Simulation summary

Si3GeSn2 (I-4m2, no. 119) by PBE0@PBE => calculated E_g 1.37 eV
ordered Hf0.5Zr0.5O2(100) surface (Pmmn, no. 59), d_slab = 5.4 Å by rev-vdW-DF2 => calculated E_g 2.47 eV
ordered Al0.5In0.5P0.5As0.25Sb0.25 (Pmm2, no. 25) by PBE0 => calculated E_g 1.91 eV
ordered Ga0.8Al0.2As(100) surface (I-4, no. 82), d_slab = 18.0 Å by PBE+D4 => calculated E_g 0.95 eV; vs lab value: Ga0.8Al0.2As (alloy, F-43m): band gap = 1.7 eV (film, host layers of quantum well solar cell)
ordered CdS0.5Se0.5(100) surface (Pmn21, no. 31), d_slab = 8.3 Å by HSE06@PBE => calculated E_g 2.63 eV
WTiSi2(010) surface (P-6m2, no. 187), d_slab = 5.9 Å by r2SCAN meta-GGA => calculated E_g 0.00 eV
PtPdCo2 (Pmmm) by RPBE => calculated E_g 0.00 eV
In3P2As (Cm, no. 8) by LAK => calculated E_g 1.34 eV
monoclinic ZrO2(001) surface (P21/c, no. 14), d_slab = 5.2 Å by HSE06@PBE => calculated E_g 5.87 eV; vs lab value: bulk ZrO2 (monoclinic, P21/c): band gap = 5.83 eV (direct)
Co2ZrSi2(100) surface (I4/mmm, no. 139), d_slab = 9.3 Å by rev-vdW-DF2 => calculated E_g 0.00 eV
MnP-type PtGe (Pnma, no. 62) by r²SCAN+rVV10 => calculated E_g 0.00 eV; vs lab value: band gap = 0 eV (a metal, no gap)
ordered Sn0.5Ge0.25Si0.25(11-20) surface (R3m, no. 160), 8.6 Å layer with hydrogen surface passivation by HSE06 hybrid DFT => calculated E_g 1.56 eV
RhNiAl2(110) surface (P4/mmm, no. 123), d_slab = 4.1 Å by optB88-vdW => calculated E_g 0.00 eV
TlAlF4 (P4/mmm, no. 123) by HSE06 hybrid DFT => calculated E_g 5.43 eV
MgTi2O4 (Cmcm) by revPBE => calculated E_g 0.00 eV
BaBi2Cl8 (C2/m, no. 12) by DFT (PBEsol) => calculated E_g 2.67 eV
NaLiCrO4 (Cmcm, no. 63) by PBE0 => calculated E_g 4.83 eV
ordered Ga0.5Al0.5N(11-20) surface (P3m1, no. 156), d_slab = 9.5 Å by PBE0@PBE => calculated E_g 4.20 eV
3R-MoSSe (R3m, no. 160) by HSE06@PBE => calculated E_g 1.10 eV; vs lab value: MoSSe (Janus 1H monolayer, P3m1): optical gap = 1.75 eV (monolayer, 77 K, photoluminescence)
Fe2SSe (P4mm), sheet, 1 layer by DFT (PBEsol) => calculated E_g 0.00 eV
ordered AlP0.25As0.5Sb0.25(11-20) surface (R3m, no. 160), d_slab = 10.2 Å by HSEsol => calculated E_g 0.98 eV
LiNbO3-type LiTaO3 by HSE06@PBE => calculated E_g 5.65 eV; vs lab value: band gap = 4.8 eV
TiVSi4 (Amm2, no. 38) by DFT (PBEsol) => calculated E_g 0.00 eV
rhombohedral BiI3 by HSE06@PBE => calculated E_g 2.96 eV; vs lab value: band gap = 1.7 eV